Calculated properties

Crystal	Space group	System	Functional	Result	experiment
TiTaRu₂	P4/mmm, #123	-	PET-OMat-S (machine-learned potential)	shear modulus (Hill average) 73.70 GPa; Young's modulus (Hill average) 199.4 GPa; elastic constant C11 327.3 GPa; elastic constant C12 153.7 GPa; elastic constant C13 194.4 GPa; elastic constant C33 288.6 GPa	-
ordered GaP₀.₅As₀.₅	P3m1, #156	-	PBEsol	shear modulus (Hill average) 47.16 GPa; Young's modulus (Hill average) 117.4 GPa; elastic constant C11 145.8 GPa; elastic constant C12 48.85 GPa; elastic constant C13 32.17 GPa	-
Ru₂IrNi	P6̄m2, #187	-	PET-OMAD-S (machine-learned potential)	shear modulus (Hill average) 146.3 GPa; Young's modulus (Hill average) 377.9 GPa; elastic constant C11 538.9 GPa; elastic constant C12 197.3 GPa; elastic constant C13 182.6 GPa; elastic constant C33 521.7 GPa	-
Hf3NbC4	Pm-3m	-	PBE	shear modulus (Hill average) 197.0 GPa; Young's modulus (Hill average) 470.3 GPa; highest zone-centre vibration of the computed cell 587.0 cm⁻¹; energy of mixing from HfC and NbC in the Fm-3m structure -6.135 meV/atom; Poisson's ratio (Hill average) 0.193; longitudinal speed of sound in a polycrystal 6.714 km/s	-
GaBP2	R3m	+3% biaxial strain in the (0001) plane	PBE+D3(BJ)	shear modulus (Hill average) 72.81 GPa; Young's modulus (Hill average) 170.8 GPa; elastic constant C11 166.9 GPa; elastic constant C12 32.11 GPa; elastic constant C13 36.88 GPa	-
YAg₂B₂C	I4/mmm, #139	-	PET-OMat-S (machine-learned potential)	shear modulus (Hill average) 26.59 GPa; Young's modulus (Hill average) 74.63 GPa; elastic constant C11 154.1 GPa; elastic constant C12 146.6 GPa; elastic constant C13 80.45 GPa; elastic constant C33 235.0 GPa	-
GeSSe	P3m1, #156	-	PET-OMat-S+D3(BJ) (machine-learned potential)	shear modulus (Hill average) 16.98 GPa; Young's modulus (Hill average) 44.05 GPa; elastic constant C11 113.5 GPa; elastic constant C12 44.69 GPa; elastic constant C13 16.50 GPa; elastic constant C33 28.69 GPa	-
anatase titania	I4₁/amd, #141	-	PBEsol	shear modulus (Hill average) 57.15 GPa; Young's modulus (Hill average) 155.8 GPa; elastic constant C11 357.7 GPa; elastic constant C12 153.4 GPa; elastic constant C13 148.8 GPa	TiO2 (phase not stated): shear modulus 113.54 GPa (single crystal, 298 K), Young's modulus 293 GPa
matlockite-type BaFI	P4/nmm, #129	-	PET-OMAD-S (machine-learned potential)	shear modulus (Hill average) 12.74 GPa; Young's modulus (Hill average) 33.36 GPa; elastic constant C11 48.61 GPa; elastic constant C12 21.20 GPa; elastic constant C13 25.86 GPa; elastic constant C33 29.11 GPa	C11 55.8 GPa (sound velocities), C33 31.9 GPa (sound velocities)
BaHgO₂	R3̄m, #166	-0.5% biaxial strain in the (0001) plane	PBEsol	shear modulus (Hill average) 11.77 GPa; Young's modulus (Hill average) 32.88 GPa; elastic constant C11 64.40 GPa; elastic constant C12 32.13 GPa; elastic constant C13 46.67 GPa	-
9R metallic lithium	R3̄m, #166	-	PET-OMAD-S (machine-learned potential)	shear modulus (Hill average) 4.81 GPa; Young's modulus (Hill average) 12.81 GPa; energy relative to the bcc structure -4.88 meV/atom; Poisson's ratio (Hill average) 0.332; longitudinal speed of sound in a polycrystal 5.806 km/s; transverse speed of sound in a polycrystal 2.909 km/s	Li (Im-3m): Young's modulus 11.47 GPa; Li (bcc, Im-3m): shear modulus 4.3 GPa, Poisson's ratio 0.36 (298 K); Li (cubic, Im-3m): transverse speed of sound 2.706 km/s (0 K); Li (phase not stated): longitudinal speed of sound 6030 m/s (83 K)
zircon lutetium orthovanadate	-	-	PBEsol	shear modulus (Hill average) 54.86 GPa; Young's modulus (Hill average) 146.4 GPa; elastic constant C11 268.2 GPa; elastic constant C12 55.82 GPa; elastic constant C13 92.89 GPa	-
half-Heusler zirconium nickel tin	F4̄3m, #216	-	PET-OMAD-S (machine-learned potential)	shear modulus (Hill average) 69.49 GPa; Young's modulus (Hill average) 176.0 GPa; elastic constant C11 238.0 GPa; elastic constant C12 69.11 GPa; elastic constant C44 60.98 GPa; highest zone-centre vibration of the computed cell 231.7 cm⁻¹	shear modulus 85 GPa (half-Heusler, isotropic polycrystal, printed as c44, RUS), Young's modulus 241.1 GPa (half-Heusler, polycrystal, hot-pressed, nanoindentation)
ordered Sc₀.₅In₀.₂₅Al₀.₂₅N	R3m, #160	-	PET-MAD-S 1.6 (machine-learned potential)	shear modulus (Hill average) 140.6 GPa; Young's modulus (Hill average) 345.9 GPa; elastic constant C11 418.2 GPa; elastic constant C12 132.1 GPa; elastic constant C13 92.87 GPa; elastic constant C33 450.4 GPa	-
Sc₂InN₃	I4/mmm, #139	-	PBEsol	shear modulus (Hill average) 131.9 GPa; Young's modulus (Hill average) 324.1 GPa; elastic constant C11 398.7 GPa; elastic constant C12 85.59 GPa; elastic constant C13 122.6 GPa	-
wurtzite magnesia	-	-	PBEsol	shear modulus (Hill average) 41.30 GPa; Young's modulus (Hill average) 110.6 GPa; highest zone-centre vibration of the computed cell 543.3 cm⁻¹; Poisson's ratio (Hill average) 0.339; longitudinal speed of sound in a polycrystal 7.738 km/s; transverse speed of sound in a polycrystal 3.821 km/s	MgO (Fm-3m): shear modulus 128 GPa (recommended reference value G0, fully dense), Young's modulus 332 GPa (Kodak Irtran 5); MgO (periclase, Fm-3m): transverse speed of sound 5.964 km/s (polycrystal, 307.6 K); MgO (phase not stated): Poisson's ratio 0.18 (zero pressure); MgO (rock salt, Fm-3m): longitudinal speed of sound 9.67 km/s (300 K, Hill average of single-crystal constants, ultrasonic pulse)
HfPtSi	Pnma	-	PET-OMAD-S (machine-learned potential)	shear modulus (Hill average) 93.20 GPa; Young's modulus (Hill average) 239.8 GPa; Poisson's ratio (Hill average) 0.287; longitudinal speed of sound in a polycrystal 4.704 km/s; transverse speed of sound in a polycrystal 2.572 km/s; elastic Debye temperature 340.4 K	-
β-cristobalite silicon dioxide	I4̄2d, #122	-	PBEsol	shear modulus (Hill average) 28.97 GPa; Young's modulus (Hill average) 61.29 GPa; elastic constant C11 82.81 GPa; elastic constant C12 -39.12 GPa; elastic constant C13 14.09 GPa	SiO2 (amorphous, glass): shear modulus 31 GPa; SiO2 (quartz, P3121): Young's modulus 75.8 GPa (single crystal, whisker, 2-10 micron)
TiSi₃C₄	P4̄m2, #115	+2% biaxial strain in the (001) plane	PBEsol	shear modulus (Hill average) 101.2 GPa; Young's modulus (Hill average) 257.2 GPa; elastic constant C11 392.1 GPa; elastic constant C12 41.07 GPa; elastic constant C13 130.4 GPa	-
AlTiC₂	R3̄m, #166	-	PET-OMat-S (machine-learned potential)	shear modulus (Hill average) 90.38 GPa; Young's modulus (Hill average) 237.0 GPa; elastic constant C11 350.2 GPa; elastic constant C12 121.7 GPa; elastic constant C13 157.2 GPa; elastic constant C33 309.8 GPa	-
CdO	Fm-3m	at 8 GPa	PBEsol	shear modulus (Hill average) 54.82 GPa; Young's modulus (Hill average) 149.6 GPa; elastic constant C11 285.6 GPa; elastic constant C12 132.8 GPa; elastic constant C44 43.79 GPa; Poisson's ratio (Hill average) 0.364	-
defect chalcopyrite zinc gallium telluride	I4̄, #82	-	PBEsol	shear modulus (Hill average) 21.56 GPa; Young's modulus (Hill average) 53.63 GPa; elastic constant C11 52.70 GPa; elastic constant C12 24.13 GPa; elastic constant C13 26.32 GPa	-
ordered AlP₀.₅Sb₀.₅	P4̄m2, #115	+1% uniaxial strain along [100]	PBEsol	shear modulus (Hill average) 35.94 GPa; Young's modulus (Hill average) 91.26 GPa; energy relative to the unstrained cell 0.734 meV/atom; uniaxial stress, positive in tension 0.962 GPa; Poisson's ratio (Hill average) 0.270	-
Be4SeS3	P-43m	-	PBEsol	shear modulus (Hill average) 62.57 GPa; Young's modulus (Hill average) 153.0 GPa; highest zone-centre vibration of the computed cell 657.6 cm⁻¹; energy of mixing from BeSe and BeS in the F-43m structure 11.68 meV/atom; Poisson's ratio (Hill average) 0.222; longitudinal speed of sound in a polycrystal 7.702 km/s	-
SrZn2As2	P-3m1	on the lattice of SrZn2Sb2	PBEsol	shear modulus (Hill average) 21.77 GPa; Young's modulus (Hill average) 49.12 GPa; elastic constant C11 53.10 GPa; elastic constant C12 3.37 GPa; elastic constant C13 7.16 GPa; elastic constant C33 57.00 GPa	-
Ta₃InC	Pm3̄m, #221	-	PET-OMAD-S (machine-learned potential)	shear modulus (Hill average) 57.49 GPa; Young's modulus (Hill average) 157.5 GPa; elastic constant C11 329.1 GPa; elastic constant C12 138.2 GPa; elastic constant C44 40.44 GPa; Poisson's ratio (Hill average) 0.370	-
PtCuAl₃	P3m1, #156	-	EAM (force field)	shear modulus (Hill average) 12.55 GPa; Young's modulus (Hill average) 35.93 GPa; elastic constant C11 108.4 GPa; elastic constant C12 99.79 GPa; elastic constant C13 59.99 GPa; elastic constant C33 130.8 GPa	-
In₂AlSbAs₂	I4̄m2, #119	-	PBEsol	shear modulus (Hill average) 26.16 GPa; Young's modulus (Hill average) 67.70 GPa; elastic constant C11 96.29 GPa; elastic constant C12 27.80 GPa; elastic constant C13 42.73 GPa; elastic constant C33 74.20 GPa	-
rock-salt RbBr	Fm-3m	-	PET-OMAD-S (machine-learned potential)	shear modulus (Hill average) 6.79 GPa; Young's modulus (Hill average) 17.25 GPa; elastic constant C11 31.15 GPa; elastic constant C12 3.11 GPa; elastic constant C44 3.99 GPa; Poisson's ratio (Hill average) 0.269	shear modulus 6.5 GPa (298 K, Hill average of single-crystal elastic constants, ultrasonic), Young's modulus 16.71 GPa (NaCl structure, polycrystal, 298 K, Voigt-Reuss-Hill average of single-crystal constants, from single-crystal elastic constants), C11 38.6 GPa (at 4.2 K, on a single crystal), C12 4.95 GPa (NaCl structure, single crystal, 298 K, adiabatic, ultrasonic), C44 3.82 GPa, Poisson's ratio 0.298 (isotropic average of measured elastic constants)
antifluorite dipotassium sulfide	-	at 2 GPa	PBEsol	shear modulus (Hill average) 10.08 GPa; Young's modulus (Hill average) 27.13 GPa; elastic constant C11 44.61 GPa; elastic constant C12 21.59 GPa; elastic constant C44 9.23 GPa	-
strontiofluorite (strontium fluoride)	-	-	PET-OMAD-S (machine-learned potential)	shear modulus (Hill average) 35.48 GPa; Young's modulus (Hill average) 91.76 GPa; elastic constant C11 127.7 GPa; elastic constant C12 47.17 GPa; elastic constant C44 32.60 GPa; Poisson's ratio (Hill average) 0.293	shear modulus 34.95 GPa (fluorite, 298 K, Hill average of single-crystal constants, ultrasonic pulse), Young's modulus 89.1 GPa (300 K, Hill average of single-crystal elastic constants), C11 125 GPa (single crystal, 298 K, adiabatic), C12 44.6 GPa (single crystal, 298 K, adiabatic), C44 31.28 GPa (fluorite, single crystal, 300 K, ultrasonic), Poisson's ratio 0.289 (fluorite, 300 K, Hill average of single-crystal constants, ultrasonic pulse)
Nb₂MoRu	P4/mmm, #123	-	PET-MAD-S 1.6 (machine-learned potential)	shear modulus (Hill average) 80.72 GPa; Young's modulus (Hill average) 210.3 GPa; elastic constant C11 349.0 GPa; elastic constant C12 104.4 GPa; elastic constant C13 89.11 GPa; elastic constant C33 338.2 GPa	-